WMoGeSi<sub>3</sub> (P4mm, #99), neutral W<sub>Ge</sub> defect, 24-atom cell
functional: DFT (PBEsol)
density of states within about 0.4 eV of the Fermi level: 0.314 states/eV per atom

ZrCl, sheet
functional: DFT (PBEsol)
remark: doubtful
density of states within about 0.4 eV of the Fermi level: 0.242 states/eV per atom

Ti3VO8 (C2/m), neutral O vacancy (site 1 of 3), 36-atom cell
functional: DFT (PBEsol)
remark: doubtful
density of states within about 0.4 eV of the Fermi level: 0.371 states/eV per atom
spin polarisation near the Fermi level: 76.17 %

Hf2PdAl3 (R-3m), Au substituting for Pd, 1 in 4
functional: WC
density of states within about 0.4 eV of the Fermi level: 0.770 states/eV per atom

SrAg<sub>2</sub>Si<sub>2</sub> (I4/mmm, #139)
functional: r2SCAN+SOC
density of states within about 0.4 eV of the Fermi level: 0.290 states/eV per atom

LuNbSe<sub>4</sub> (P-6m2, #187), Mo<sub>Nb</sub> defect, under -1% of biaxial strain in the (0001) plane, 1 in 4
functional: PBE+D3(BJ)
remark: doubtful
density of states within about 0.4 eV of the Fermi level: 0.727 states/eV per atom

Ti<sub>2</sub>HfCN<sub>2</sub> (P3m1, #156), Zr<sub>Hf</sub> defect, 1 in 4
functional: DFT (r2SCAN)
density of states within about 0.4 eV of the Fermi level: 0.353 states/eV per atom

NbW<sub>3</sub>S<sub>8</sub> (Pm, #6)
functional: GFN1-xTB (tight binding)
remark: doubtful: it relaxed to a cell whose proportions differ from the given one's by over 8%
density of states within about 0.4 eV of the Fermi level: 0.510 states/eV per atom

LaCoAl<sub>4</sub> (Pmma, #51)
functional: RPBE
density of states within about 0.4 eV of the Fermi level: 0.288 states/eV per atom

Si<sub>2</sub>GeC (P-4m2, #115)
functional: DFT (r2SCAN)
density of states within about 0.4 eV of the Fermi level: 0.120 states/eV per atom

TiTa<sub>2</sub>NbAl<sub>12</sub> (Pmmm, #47), Zr<sub>Ta</sub> defect, 1 in 4
functional: DFT (r2SCAN)
density of states within about 0.4 eV of the Fermi level: 0.260 states/eV per atom

TaNbSe8 (P422)
functional: PBE+SOC
density of states within about 0.4 eV of the Fermi level: 0.261 states/eV per atom

RuPd<sub>2</sub>Bi<sub>3</sub> (R-3c, #167)
functional: DFT (PBE)
density of states within about 0.4 eV of the Fermi level: 0.611 states/eV per atom

HfTiS<sub>2</sub>Se<sub>2</sub> (P2/m, #10), neutral Ti<sub>Hf</sub> defect, 24-atom cell
functional: PBE+D3(BJ)
density of states within about 0.4 eV of the Fermi level: 0.208 states/eV per atom

Mn<sub>2</sub>AlB<sub>2</sub> MAB phase
functional: DFT (r2SCAN)
density of states within about 0.4 eV of the Fermi level: 0.385 states/eV per atom
spin polarisation near the Fermi level: 38.63 %
largest spin moment on one atom: 0.520 μB
experiment: ordered moment 0.71 μB (for Mn, at 1.6 K, by neutron diffraction)

Li<sub>2</sub>Ga (Cmcm, #63), Hg<sub>Ga</sub> defect, 1 in 12
functional: DFT (PBEsol)
density of states within about 0.4 eV of the Fermi level: 0.263 states/eV per atom